First-principles data

HSE run on Ba2Sc2O5 (space group Pbam), at 4 GPa finished: calculated band gap = 4.26 eV
r²SCAN run on Zr3PbC (space group Cmcm), +1.6% isotropic strain within the (010) plane finished: volume = 19.7 Å³/atom
PET-OMat-S (machine-learned potential) run on ZrCoSi (space group P6_3mc) finished: volume = 15.2 Å³/atom
rev-vdW-DF2 run on YInCl6 (space group C2/c) finished: mean electron mass = 0.88 m_e
HSE run on CuAlF6 (space group P-3), (0001) plane strained biaxially by -2.4%, remaining dimensions unchanged (remark: doubtful) finished: net moment = 0.08 μB/atom
DFT-LDA run on bromoform (CHBr3) (space group P6_3), under 3 GPa finished: lowest optical phonon at the zone centre (negative if imaginary) = 57.44 cm⁻¹
vdW-DF-C09 run on rock-salt ZnTe (space group Fm-3m) (remark: doubtful: it includes the strain energy of another functional's geometry) finished: energy relative to the P63/mmc structure = -67.58 meV/atom
MACE-MPA-0+D3(BJ) (machine-learned potential) run on phenanthrene (C14H10), under 1.5 GPa (remark: doubtful: it relaxed to a cell whose proportions differ from the given one's by over 8%; without LO-TO splitting) finished: top optical phonon = 3185 cm-1; vs lab value: C14H10 (P21) at ambient pressure: highest zone-centre phonon 3088 cm⁻¹ (295 K, Raman scattering)
r²SCAN run on ZrNb2VN4 (space group P2/m), without spin polarization finished: lattice constant a = 5.353 Å, lattice constant b = 3.111 Å, lattice constant c = 5.403 Å, density = 7.522 g/cm³, mean distance to the nearest neighbour = 2.174 Å
r²SCAN run on Sc2Co3Sn2 (space group R3m) finished: density of states within about 0.2 eV of the Fermi level = 0.633 states/eV per atom
GGA-PBEsol run on SiO2 (space group P212121), +1% biaxial strain in the (001) plane, other dimensions held finished: mean distance to the nearest neighbour = 1.619 Å, shortest distance from O to its first shell of neighbours = 1.619 Å, longest distance from O to its first shell of neighbours = 1.620 Å
rev-vdW-DF2 run on 2H-WSe2 (space group P6_3/mmc), +2.25% shear deformation between [1-100] and [11-20] finished: hole mass (harmonic mean over directions) = 0.896 m_e, median energy of the optical transitions = 3.995 eV, energy relative to the unstrained cell = 2.500 meV/atom, shear stress = 1.725 GPa; vs lab value: WSe2 (1H monolayer, P63/mmc): hole mass 0.4 m_e (monolayer, doped, scanning SET compressibility)
PET-OMAD-S (machine-learned potential) run on NbRh4Al5 (space group P4/mmm) finished: bulk modulus = 178 GPa
SevenNet-l3i5 (machine-learned potential) run on Co2Fe3Ni2 (space group R3m) finished: shear modulus (Hill average) = 99.20 GPa, Young's modulus (Hill average) = 265.1 GPa, elastic constant C11 = 443.4 GPa, elastic constant C12 = 192.3 GPa, elastic constant C13 = 150.1 GPa, elastic constant C33 = 557.0 GPa
GGA-PBEsol run on K2NiF4-type Ca2GeO4 (space group I4/mmm), +1.5% biaxial strain in the (100) plane, other dimensions held finished: mean electron mass = 0.41 m_e
MACE-MPA-0 (machine-learned potential) run on LaYAl2O6 (space group P-3m1) finished: bulk modulus = 148 GPa
r²SCAN run on YLuSn (space group P4/nmm) finished: density = 7.550 g/cm³, mean distance to the nearest neighbour = 3.176 Å, lattice constant a = 4.496 Å, lattice constant c = 8.325 Å, mean distance from the Sn site to its 9 nearest neighbours = 3.212 Å
optB88-vdW run on ScIn2Se4 (space group R-3m) finished: calculated band gap = 0.00 eV
sX-LDA run on Sc2H2IBr3 (space group P3m1) finished: calculated smallest direct gap = 2.968 eV
r²SCAN run on VMnPd6 (space group P4/mmm), under 10 GPa finished: density of states within about 0.2 eV of the Fermi level = 0.655 states/eV per atom, spin polarisation near the Fermi level = 20.34 %, largest spin moment on one atom = 4.238 μB
MACE-MPA-0 (machine-learned potential) run on Ca2TiGeO6 (space group I4/m) finished: volume = 11.1 Å³/atom
MACE-MPA-0 (machine-learned potential) run on GaScAl2N4 (space group I-4m2) finished: bulk modulus = 213 GPa
DFT-LDA run on CoPtNi2 (space group P4/mmm) (remark: doubtful: it includes the strain energy of another functional's geometry) finished: energy of formation = -0.03 eV/atom
optB88-vdW run on BaSrSn4O6 (space group Amm2) (remark: doubtful: it includes the strain energy of another functional's geometry) finished: energy of formation = -2.00 eV/atom
r²SCAN run on MoCoNiSi6 (space group Imm2) finished: energy of formation = -0.21 eV/atom
PET-OMAD-S+D3(BJ) (machine-learned potential) run on C12H24As2Te2 (space group P-1) finished: lowest optical phonon at the zone centre (negative if imaginary) = 19.71 cm⁻¹
TM run on Ta2Ir5RuAl4 (space group I4/mmm) (remark: doubtful: it includes the strain energy of another functional's geometry) finished: energy of formation = -0.82 eV/atom
DFT-LDA run on Sc2MnIr2NiAl2 (space group P-4m2) finished: net moment = 0.19 μB/atom
GGA-PBEsol run on BaScAlO4 (space group Imma) finished: energy of formation = -3.01 eV/atom
BLYP+D3(BJ) run on LiB3S5 (space group P1) finished: mean electron mass = 1.25 m_e
HSE run on Rb2CuAgHfTe4 (space group C222), under 3 GPa finished: calculated band gap = 1.84 eV
OFR2 run on TaTiN (space group P4/nmm) finished: calculated band gap = 0.00 eV